C13: theory against experiment

hcp Mg (P63/mmc): calculated: PBE 21.4 GPa; PBEsol 21.7 GPa; RPBE 20.1 GPa; LDA 23.48 GPa; r2SCAN+rVV10 21.4 GPa; r2SCAN 21.26 GPa; revTPSS 21 GPa; HSE06 22 GPa | measured: 21.7 GPa (experimental value quoted from the AIP Handbook); 21.68 GPa (hcp, 80 K); 21 GPa (hexagonal, single crystal, 298 K, adiabatic)
scheelite-type SrMoO4: calculated: LDA 55.58 GPa; PBEsol 46.1 GPa; PET-OMAD-S (machine-learned potential) 43.89 GPa; r2SCAN 46.32 GPa; PET-OMat-S (machine-learned potential) 40.51 GPa | measured: 48 GPa (tetragonal, single crystal, 298 K); 44.36 GPa (single crystal); 44.4 GPa (tetragonal)
hexagonal WC: calculated: PBE0 176 GPa; LDA 199.1 GPa; PBE 168.1 GPa; r2SCANh 176 GPa; LAK 157 GPa; HSE06 176.9 GPa; PBEsol 189.4 GPa; r2SCAN 175 GPa | measured: 267 GPa (single crystal)
Be3Al2Si6O18 (P6/mcc): calculated: HSE06+D3 128 GPa; PBE 112 GPa; LDA 128 GPa; r2SCAN 124 GPa; RPBE 105 GPa; PBE0 124 GPa; PBEsol 119 GPa; r2SCANh 127 GPa | measured: 118.5 GPa (hexagonal, single crystal, 298 K)
paraelectric RbH2PO4 (I-42d): calculated: LDA 20.3 GPa | measured: 14.92 GPa (tetragonal, single crystal, 293 K)
rhodochrosite (MnCO3) (R-3c): calculated: LDA 81.2 GPa; PBEsol 72.5 GPa; revPBE 52.3 GPa; PBE0 70.7 GPa; revTPSS 67.6 GPa; HSE06 70 GPa; rev-vdW-DF2 69.6 GPa; r2SCAN 73.4 GPa | measured: 76 GPa (Brillouin scattering)
rutile SnO2 (P42/mnm): calculated: LDA 154.8 GPa; MACE-MPA-0+D3(BJ) (machine-learned potential) 137.5 GPa; HSE06 154.3 GPa; PBE 127.3 GPa; PBE0 157 GPa; PBEsol 142.8 GPa; r2SCAN 151.9 GPa; BLYP 113 GPa | measured: 155.5 GPa (single crystal)
C40 NbSi2 (P6222): calculated: MACE-MPA-0 (machine-learned potential) 155.2 GPa; r2SCAN 81.5 GPa; PET-MAD-S 1.6 (machine-learned potential) 75 GPa; PBE 77.91 GPa; PBEsol 82.54 GPa | measured: 88.3 GPa (single crystal, resonant ultrasound spectroscopy)